DFT results

| Crystal | Space group | Case | Functional | Remark | Result | measured |
|---|---|---|---|---|---|---|
| rhombohedral Pb₂SeTe | R3̄m | - | GFN1-xTB (tight binding) | - | lowest zone-center optical phonon frequency (negative if imaginary) -44.89 cm-1 | - |
| Pd5Sn | C2/m | - | AM05 | - | computed band gap 0.00 eV | - |
| TaHf4VC3 | P3m1 | - | DFT (r2SCAN) | - | N(E) within ~0.2 eV of EF 0.677 states/eV per atom; spin polarisation in the vicinity of the Fermi level 6.40 %; maximum site-projected spin moment 0.695 Bohr magnetons | - |
| monoclinic W₅Ta₄ | C2/m | at the lattice parameters of W₅Mo₄ | BEEF-vdW | - | N(E) within ~0.2 eV of EF 0.534 states/eV per atom | - |
| orthorhombic Na₃HF₂ | Immm | -0.8% strain applied along the [001] axis | hybrid DFT (HSE06) | - | computed minimum vertical band gap 6.927 eV | - |
| tetragonal bismuth oxyselenide | I4/mmm | +3% (110) biaxial strain, out-of-plane dimension fixed | DFT (PBEsol) | - | computed band gap 0.26 eV | - |
| tetragonal dinickel boride | I4/mcm | -2% isotropic strain within the (001) plane | HSE03 | - | computed band gap 0.00 eV | unstrained Ni2B (I4/mcm): band gap = 0 eV (metallic, no gap) |
| monoclinic InGa₂Al₃As₄Sb₂ | Cm | -3% strain applied along the [100] axis | DFT (r2SCAN) | - | volume 25.4 Å^3/atom | - |
| La2Fe2Al2C | C2/m | -0.8% biaxial strain in the (001) plane | hybrid DFT (HSE06) | - | computed band gap 0.00 eV | - |
| monoclinic TlInPBi | Cc | - | MACE-MPA-0 (machine-learned potential) | - | formation enthalpy 0.06 eV/atom | - |
| trigonal CsKBiF₆ | P3m1 | - | DFT (PBEsol) | - | N(E) within ~0.2 eV of EF 0.519 states/eV per atom | - |
| monoclinic ZrTiMo₂Si₄ | Pm | - | DFT (PBEsol) | without LO-TO splitting | maximum zone-center phonon frequency (no LO-TO splitting) 454 cm-1 | - |
| Ga | P-1 | - | DFT (PBEsol) | - | volume 17.9 Å^3/atom | Ga (Cmcm): volume = 18.68 Å³/atom (257 K, diffraction) |
| CsNa2ScCl6 | R3 | - | PET-OMAD-S (machine-learned potential) | - | lowest zone-center optical phonon frequency (negative if imaginary) 60.49 cm-1 | - |
| monoclinic V₂MoTe₆ | C2/m | -1.5% strain applied along the [010] axis | HSE06+D3(BJ) | doubtful | N(E) within ~0.2 eV of EF 0.245 states/eV per atom | - |
| Ba4BiSb3O10 | P1 | - | DFT (PBEsol) | - | K0 47 GPa | - |